* Bi4Ge3O12 (I-43d), Mg substituting for Ge, 1 in 6: r2SCAN meta-GGA energy of substitution 2.37 eV
* Ba3CaMg4P4H4 (I4mm): HSE06 hybrid DFT average volume per atom 20.9 Å3/atom
* Ta5Cu4Ge4(101) (No. 87), 6.9 Å film: r2SCAN meta-GGA work function φ 4.32 eV
* TiSi2C3 (No. 156): ωB97X calculated max. energy gap near E_F 6.230 eV, calculated E_gap (HOMO-LUMO) 6.230 eV
* K5AuCl4(010) (No. 12), 4.4 Å film: optPBE-vdW electron affinity (EA) 1.98 eV
* TaNiP (Pnma), neutral B interstitial, 24-atom cell: HSE06 hybrid DFT density of states within about 0.4 eV of the Fermi energy 0.250 states/eV per atom
* TiRu2Ni3Al4, film with its surfaces parallel to the (110) planes, about 8 Å thick, with Si for the outermost Al: HSE12s work function φ 4.71 eV
* Eu2H3Cl (P-3m1): B3LYP (remark: doubtful) calculated max. energy gap near E_F 2.017 eV, calculated E_gap (HOMO-LUMO) 2.017 eV
* HfSTe, bromine substitutional on sulfur in a sheet, 12.5% Br: r2SCAN meta-GGA density of states within about 0.4 eV of the Fermi energy 0.270 states/eV per atom
* Zr2V2C3N (No. 12): PET-OMAD-S (machine-learned potential) average volume per atom 10.4 Å3/atom
* In4TaNb3O16 (No. 5): MACE-MPA-0 (machine-learned potential) average volume per atom 12.6 Å3/atom
* InGaSe2 (P-6m2), S substituting for Se (site 2 of 4), 1 in 24: r2SCAN+D3(BJ) energy of substitution -0.16 eV
* CeCu2In (No. 225): HSE06 hybrid DFT (remark: doubtful) spin polarization near E_F -3.35 %, largest atomic spin magnetic moment 0.961 Bohr magnetons [lab value: ordered moment 0.4 μB (single crystal, for Ce, neutron scattering)]
* A15 Mo3Si (Pm-3n): DFT (PBEsol) enthalpy of formation -0.37 eV/atom [lab value: formation enthalpy -0.3161 eV/atom (molten-electrolyte EMF)]
* FeIr2Ni8 (No. 12): MACE-MPA-0 (machine-learned potential) softest optical mode frequency at q = 0 (negative if unstable) 110.4 1/cm
* InBiS2(010) (No. 11), 11.1 Å film: r2SCAN+SOC (remark: doubtful: it includes the strain energy of another functional's geometry) γ_surf 0.28 J/m^2